With DD-RSH-CAM, we obtain for tetragonal ZnGa<sub>2</sub>GeN<sub>4</sub> [I-42m, No. 121] a calculated electronic band gap from the dielectric-dependent range-separated hybrid DD-RSH-CAM of 3.44 eV. In the lab, ZnGa2GeN4 (alloy, P63mc) shows a band gap of 3.02 eV. With r2SCAN, we obtain for monoclinic Os<sub>4</sub>ZnGa<sub>6</sub>Si [P2, No. 3] an atomic volume of 13.9 Å^3/atom.